CaPd2Ge2 (I4/mmm): calculated and measured properties

Band gap
- calculated, MS2: 0.00 eV
- calculated, optB88-vdW: 0.00 eV
- calculated, revPBE: 0.00 eV
- calculated, HSE06: 0.00 eV
- calculated, LDA (VWN): 0.00 eV
- calculated, LDA: 0.00 eV
- calculated, PBE: 0.00 eV
- calculated, AM05: 0.00 eV
- calculated, PBEsol: 0.00 eV
- calculated, SCAN: 0.00 eV
- calculated, r2SCAN+rVV10: 0.00 eV
- calculated, r2SCAN-L: 0.00 eV
- calculated, r2SCAN: 0.00 eV
- calculated, r2SCAN+SOC: 0.00 eV
- measured: 0 eV (a metal, no gap)